Q: What does PBEsol give for KAsF₆ (potassium hexafluoroarsenate) (R-3)?
A: The formation energy is -2.42 eV/atom.

Task: estimate the PBEsol result for a (0001) film of Sb (antimony) (~15 Å thick, outermost Sb replaced by Bi).
Answer: work function 3.74 eV

Q: What does r2SCAN give for a Ti₂BC(100) slab (P2₁/m) (8.7-Å-thick slab)?
A: The density of states within about 0.2 eV of the Fermi level is 0.332 states/eV per atom.

Q: What does PBEsol give for neutral antisite Sb on the P sublattice in In₃P₂Sb (I-4m2) (simulation box of 30 atoms)?
A: The mean outward shift of the defect site's first shell of neighbours is 0.204 Å and the largest shift of a host atom is 0.248 Å.

Q: What does MACE-MPA-0 (machine-learned potential) give for a P dopant on a C site (site 4 of 4) in MoSi₃C₄ (P3m1) (substituted fraction x = 1/16)?
A: The substitution energy is 1.78 eV.

Task: estimate the PBE+D3(BJ) result for a sheet of SnBiSbTe₄ (remark: doubtful).
Answer: ionization energy 4.93 eV

Task: estimate the LDA result for the (11-20) surface of HgGeSb2 (R3m) (4.5 Å film).
Answer: electron affinity 4.52 eV

Task: estimate the r2SCAN+rVV10 result for Lu substituting for Hf in 1T-HfS2 (P-3m1) (under +3% of biaxial strain in the (0001) plane, 1 in 9) (remark: doubtful).
Answer: net spin moment of the cell 0.006 μB and largest spin moment on one atom 0.000 μB

Q: What does r2SCAN give for Zn₃CdTe₄ (P-43m) (remark: doubtful: it includes the strain energy of another functional's geometry)?
A: The energy of mixing from ZnTe and CdTe in the F-43m structure is 10.88 meV/atom.

Q: What does revPBE give for the (001) surface of stishovite (SiO2) (P42/mnm) (6.7 Å film)?
A: The ionization energy is 6.78 eV.
As measured, SiO2 (amorphous) has an ionisation energy of 9.4 eV.

Q: What does PBE0@PBE give for BiS₂ (bismuth disulfide) (C2/m)?
A: The theoretical band gap is 2.18 eV.
As measured, it has a band gap of 1.1 eV (monoclinic high-pressure phase, powder, UV-Vis-NIR spectroscopy).

Q: What does PET-OMAD-S+D3(BJ) (machine-learned potential) give for InSe (indium monoselenide) (R3m)?
A: The volume is 27.3 Å³/atom.

Q: What does PBEsol give for Cu₂GaAlO₄ (P-3m1)?
A: The lattice constant a is 2.912 Å and the lattice constant c is 11.37 Å.

Task: estimate the MACE-MPA-0+D3(BJ) (machine-learned potential) result for a Te dopant on a P site (site 1 of 3) in a sheet of GeP (germanium phosphide) (substituted fraction x = 1/18).
Answer: substitution energy -0.07 eV

Task: estimate the PBE result for a (11-20) slab of NbC (niobium carbide) (P6₃/mmc) (4.7-Å-thick slab).
Answer: density of states within about 0.2 eV of the Fermi level 0.499 states/eV per atom

Task: estimate the PBEsol result for an Ir dopant on a Nb site (site 1 of 2) in MgNb₂O₆ (magnesium niobate) (P-42₁m) (substituted fraction x = 1/8).
Answer: net spin moment of the cell 2 μB

Q: What does r2SCAN give for a (110) film of Ac (actinium) (~10 Å thick, outermost Ac replaced by Pb)?
A: The theoretical band gap is 0.00 eV.

Task: estimate the LDA result for a BeZrB(11-20) slab (P-6m2) (5.1-Å-thick slab).
Answer: work function 4.09 eV

Task: estimate the PBE result for a Sn dopant on an In site in InBSb₂ (P-4m2) (substituted fraction x = 1/8) (remark: doubtful: it includes the strain energy of another functional's geometry).
Answer: substitution energy 0.57 eV

Q: What does PBE give for InBi (F-43m) (remark: doubtful)?
A: The density of states within about 0.2 eV of the Fermi level is 0.116 states/eV per atom.

Task: estimate the PBEsol result for a neutral Ti-on-Sb antisite in half-Heusler TiCoSb (F-43m) (24-atom cell).
Answer: largest spin moment on one atom 0.218 μB

Task: estimate the PBEsol+D3 result for In₂Ga₃As₅ (R3m).
Answer: theoretical gap between filled and empty levels 0.000 eV

Task: estimate the HSE06@PBE result for neutral interstitial O in MgZnO₂ (R3m) (simulation box of 28 atoms).
Answer: theoretical widest gap near the Fermi level 3.673 eV and theoretical gap between filled and empty levels 3.673 eV
Experiment gives Mg0.5Zn0.5O (alloy) a band gap of 4.5 eV (film).

Task: estimate the PBE+D3(BJ) result for a sheet of rhombohedral Bi2Se3 (R-3m) (3 layers).
Answer: ionization energy 5.49 eV

Task: estimate the PBE result for AlIn₃O₆ (R3).
Answer: bulk modulus 163 GPa

Task: estimate the revPBE+D3(BJ) result for Br substituting for Se (next to 3 Ga) in InGaSe2 (P63mc) (under -1.5% of biaxial strain in the (0001) plane, 6.25% Br) (remark: doubtful).
Answer: net spin moment of the cell 0.381 μB and largest spin moment on one atom 0.028 μB

Task: estimate the r2SCAN result for Ge₂Sb₂Te₅ (GST) (Cm).
Answer: lattice constant a 13.56 Å, lattice constant b 6.065 Å, lattice constant c 9.588 Å, density 5.951 g/cm³, mean distance to the nearest neighbour 2.816 Å and β of the conventional cell 133.4 °
When Ge2Sb2Te5 (trigonal, P-3m1) is measured, the density is 6.441 g/cm³ (X-ray density).

Q: What does r2SCAN+rVV10 give for a neutral vacancy on the Te sublattice in a sheet of GaTe (gallium telluride) (36-atom simulation cell, Te-rich chemical potentials) (remark: doubtful: it includes the strain energy of another functional's geometry)?
A: The formation energy is 3.05 eV.

Task: estimate the optB88-vdW result for a (0001) slab of SnO₂ (tin dioxide) (P3₂21) (6.4-Å-thick slab) (remark: doubtful: this method may have relaxed the cell to another structure than the given one).
Answer: surface energy 1.29 J/m2

Task: estimate the PBE result for a W₃Mo₂(110) slab (I4/mmm) (8.9-Å-thick slab).
Answer: work function 4.44 eV

Q: What does HSE06@PBE give for a NaNCO(11-20) slab (R3m) (3.5-Å-thick slab)?
A: The electron affinity is 1.41 eV.

Task: estimate the PBEsol result for a C dopant on a N site (next to 1 Si) in ZrGe₃Si₂N₈ (R-3m) (substituted fraction x = 1/16).
Answer: substitution energy 3.45 eV